orthorhombic MgGa<sub>2</sub>Te<sub>4</sub> (Aem2) by HSE06 hybrid DFT → optical transition energy (median) 4.938 eV
orthorhombic Mn<sub>3</sub>Co<sub>4</sub>Al (Cmmm) by GGA-PBEsol → a 5.605 Å, unit cell dimension b 11.20 Å, unit-cell parameter c 2.830 Å, volumetric mass density 7.991 g cm⁻³, ⟨d<sub>NN</sub>⟩ 2.426 Å, minimum first-shell distance around Mn 2.418 Å
rutile MgF2 (P42/mnm) by CHGNet 0.3.0 (machine-learned potential) (remark: without LO-TO splitting) → highest-frequency Γ mode without LO–TO splitting 459 cm⁻¹; vs experiment: highest zone-centre phonon 511.2 cm⁻¹ (rutile, single crystal, 300 K, Raman spectroscopy)
cubic Mn<sub>23</sub>C<sub>6</sub> (Fm-3m), P = 6 GPa by r2SCAN meta-GGA (remark: doubtful) → net spin moment 0.81 μB/atom
rhombohedral Li<sub>3</sub>SbS<sub>3</sub> (R-3), (0001) biaxial strain, ε<sub>∥</sub> = +2%, ε<sub>⊥</sub> = 0 by r2SCAN meta-GGA → ⟨d<sub>NN</sub>⟩ 2.486 Å, minimum first-shell distance around S 2.484 Å, largest S–ligand distance in the first coordination shell 2.533 Å
In2BN2Sb (P3m1) by rev-vdW-DF2 → volume per atom 17.3 Å^3/atom
tetragonal Zn<sub>4</sub>NiMnGa<sub>2</sub> (P4/mmm) by PBEsol+SOC (remark: not the ground state) → near-Fermi-level density of states (DOS, window half-width ≈ 0.2 eV) 0.532 states/eV per atom, largest local magnetic moment (spin contribution) 3.306 μB, max. abs. orbital moment on a single atom 0.016 μB
ZrFeRhIn (F-43m) by MACE-MPA-0 (machine-learned potential) → polycrystalline shear modulus in the Voigt-Reuss-Hill approximation 55.03 GPa, modulus of elasticity (Hill average) 145.5 GPa, elastic stiffness coefficient c<sub>11</sub> 172.0 GPa, elastic stiffness coefficient c<sub>12</sub> 118.7 GPa, elastic stiffness coefficient c<sub>44</sub> 89.01 GPa, Hill-averaged Poisson ratio 0.322
rhombohedral RbAlBiH (R3m) by r2SCAN meta-GGA (remark: doubtful) → harmonic mean of the directional hole effective masses 0.150 m0
tetragonal Ti<sub>4</sub>NbN<sub>4</sub> (I4/m) by MACE-MPA-0 (machine-learned potential) → formation enthalpy -1.56 eV/atom
Pt5Ni2 (I4/mmm), +1.5% uniaxial strain along [110], other dimensions held by MACE-MPA-0 (machine-learned potential) → strain-induced change in total energy 3.082 meV atom⁻¹, uniaxial stress (tension positive) 4.478 GPa
triclinic C<sub>17</sub>H<sub>22</sub>B<sub>10</sub> (P-1) by rVV10 → lowest q = 0 optical phonon frequency ν<sub>opt</sub> (minus sign if imaginary) 40.92 cm⁻¹
tetragonal Ag<sub>5</sub>Pt<sub>2</sub> (I4/mmm) by r2SCAN meta-GGA → volume per atom 16.6 Å^3/atom
monoclinic C<sub>5</sub>H<sub>4</sub>Br<sub>2</sub>OS<sub>2</sub> (C2/c), P = 1 GPa by HLE16 (remark: doubtful: the result may have an error that comes from the set-up or the analysis) → electron band mass 2.10 m0
monoclinic Cr<sub>2</sub>TaMoC<sub>4</sub> (P2/m) by r2SCAN meta-GGA → near-Fermi-level density of states (DOS, window half-width ≈ 0.2 eV) 0.421 states/eV per atom, spin polarisation near the Fermi level 20.68 %, polycrystalline shear modulus in the Voigt-Reuss-Hill approximation 186.6 GPa, modulus of elasticity (Hill average) 456.5 GPa, largest local magnetic moment (spin contribution) 2.289 μB, Hill-averaged Poisson ratio 0.223
KMnBr6 (R-3) by GGA-PBEsol → volume per atom 30.9 Å^3/atom